Computed values

MACE-MPA-0 (machine-learned potential) predicts that In$_2$GaAlSe$_6$ (#187) has a volume of 25.2 A^3/atom.
DFT-PBE predicts that Ti3VO8 (P-4m2) (+1.6% uniaxial strain along [001]) has a volume of 11.6 A^3/atom.
In the lab, CrB4 (Immm) shows a volume of 7.48 Å³/atom (293 K, diffraction). DFT-PBEsol predicts that CrB4 (Immm) has a volume of 7.3 A^3/atom.
PBE+U predicts that K$_4$Cu$_3$FeF$_{12}$ (#38) has a volume of 14.3 A^3/atom.
SevenNet-0 (machine-learned potential) gives Na$_3$Bi$_2$ (#15) a volume of 31.8 A^3/atom.
DFT-PBE predicts that HfTiGe2 (R-3m) has a volume of 18.8 A^3/atom.
SevenNet-l3i5 (machine-learned potential) predicts that NiAg (#166) ([0001] axis strained uniaxially by +1%) has a volume of 14.8 A^3/atom.
DFT-PBE predicts that TiMoCo (Amm2) has a volume of 14.6 A^3/atom.
GFN1-xTB (tight binding) gives Ti$_5$HfCN$_5$ (#8) ([100] axis strained uniaxially by +1%) a volume of 9.5 A^3/atom.
rigid-ion Morse (force field) gives Mg$_3$Zn$_5$O$_8$ (#6) ([001] axis strained uniaxially by +2%) a volume of 11.9 A^3/atom.
rev-vdW-DF2 gives Ge2SnC3 (P3m1) a volume of 13.8 A^3/atom.
PET-OMAD-S+D3(BJ) (machine-learned potential) predicts that BaPbTi$_2$O$_6$ (#38) (biaxially strained by -1.5% in the (001) plane) has a volume of 12.0 A^3/atom.
PBE+D3(BJ) gives CdIn$_2$SiO$_6$ (#187) a volume of 12.9 A^3/atom.
DFT-PBE predicts that AuPdSn$_2$ (#164) has a volume of 22.1 A^3/atom.
PET-MAD-S 1.6 (machine-learned potential) gives SrHgF$_3$ (#161) a volume of 19.0 A^3/atom.
SevenNet-l3i5+D3(BJ) (machine-learned potential) gives In$_3$AlP$_2$Sb$_2$ (#160) ([11$\bar{2}$0] axis strained uniaxially by +1%) a volume of 28.5 A^3/atom.
DFT-PBEsol predicts that MoVN$_2$ (#123) (external pressure of 10 GPa) has a volume of 9.0 A^3/atom.
DFT-r2SCAN gives Hf$_2$ZrTiO$_8$ (#8) (biaxially strained by -2% in the (010) plane) a volume of 13.0 A^3/atom.
PBE+D3(BJ) predicts that InAl5N3As3 (P3m1) (at 4 GPa) has a volume of 15.5 A^3/atom.
WC gives Ba2TiSnO6 (Fm-3m) a volume of 13.4 A^3/atom.
rev-vdW-DF2 predicts that HfTiTe$_4$ (#164) has a volume of 28.2 A^3/atom.
DFT-PBEsol gives HfNbTi2Si4 (Pmmm) (+0.8% biaxial strain in the (100) plane) a volume of 15.3 A^3/atom.
Measurements on Pb2SiSe4 (P21/c) find a volume of 27.97 Å³/atom (diffraction). DFT-r2SCAN predicts that Pb$_2$SiSe$_4$ (#14) has a volume of 29.9 A^3/atom.
DFT (LDA) predicts that In$_5$P$_2$Sb$_3$ (#44) has a volume of 30.1 A^3/atom.